{"compound": "HfZr3Se8", "space_group": "P-3m1", "method": "optB88-vdW", "remark": "without LO-TO splitting", "highest zone-center phonon [cm-1]": 249}
{"compound": "monoclinic Ni-Au-In compound NiAuIn2", "space_group": "P2/m, No. 10", "method": "revTPSS", "remark": "doubtful: it includes the strain energy of another functional's geometry", "formation energy [eV/atom]": -0.15}
{"compound": "hexagonal indium antimonide InSb", "space_group": "P63/mmc, No. 194", "method": "DFT (PBE)", "volume [Å³/atom]": 29.4, "experimental value": "InSb (F-43m): volume = 34.12 Å³/atom (diffraction)"}
{"compound": "orthorhombic W-Nb compound W3Nb2", "space_group": "Fmmm, No. 69", "method": "DFT-LDA", "density of states within about 0.2 eV of the Fermi level [states/eV per atom]": 0.541}
{"compound": "rhombohedral Zn2SeTe", "space_group": "R-3m, No. 166", "method": "DFT (PBE)", "density of states within about 0.2 eV of the Fermi level [states/eV per atom]": 0.324, "mean Fermi velocity [10⁵ m/s]": 5.873}
{"compound": "tetragonal indium gallium aluminum phosphide In2GaAl3P6", "space_group": "P-4m2, No. 115", "system": "-1% (110) biaxial strain", "method": "optB88-vdW", "hole mass (harmonic mean over directions) [m_e]": 0.269}
{"compound": "orthorhombic Pt-Au-Pd-Zn compound PtAuPd2Zn4", "space_group": "Pmmm, No. 47", "method": "DFT (PBEsol)", "volume [Å³/atom]": 14.2}
{"compound": "orthorhombic Co-Ni-Al compound CoNiAl2", "space_group": "Pmm2, No. 25", "system": "[001] axis strained uniaxially by +0.5%", "method": "DFT (PBE)", "volume [Å³/atom]": 12.4}
{"compound": "orthorhombic Mg-Fe-Pd compound MgFePd", "space_group": "Imma, No. 74", "method": "DFT (PBE)", "formation energy [eV/atom]": -0.20}
{"compound": "rhombohedral CdCuC2O6", "space_group": "R-3, No. 148", "method": "DFT (PBE)", "formation energy [eV/atom]": -1.18}
{"compound": "orthorhombic SnSi5Ge6", "space_group": "Pmm2, No. 25", "method": "SevenNet-0 (machine-learned potential)", "volume [Å³/atom]": 22.9}
{"compound": "monoclinic chromium iodide CrI2", "space_group": "P21, No. 4", "system": "+1.5% (010) biaxial strain", "method": "r²SCAN+D3(BJ)", "volume [Å³/atom]": 34.0, "experimental value": "unstrained CrI2 (Cmc21): volume = 33.43 Å³/atom (diffraction)"}
{"compound": "orthorhombic zirconium niobium silicide ZrNbSi2", "space_group": "Pmmm, No. 47", "system": "at p = 10 GPa", "method": "DFT (PBE)", "remark": "without LO-TO splitting", "highest zone-center phonon [cm-1]": 412}
{"compound": "SiGeP2O", "space_group": "P21", "system": "+1.5% biaxial strain in the (010) plane", "method": "SevenNet-l3i5+D3(BJ) (machine-learned potential)", "energy relative to the unstrained cell [meV/atom]": 3.314, "mean in-plane stress, positive in tension [GPa]": 2.043}
{"compound": "trigonal Al4TeSe2S", "space_group": "P3m1, No. 156", "method": "HSE06@PBE", "theoretical smallest direct gap [eV]": 1.733}
{"compound": "hexagonal Ta-V-Co compound TaVCo6", "space_group": "P-6m2, No. 187", "method": "WC+SOC", "density of states within about 0.2 eV of the Fermi level [states/eV per atom]": 0.919}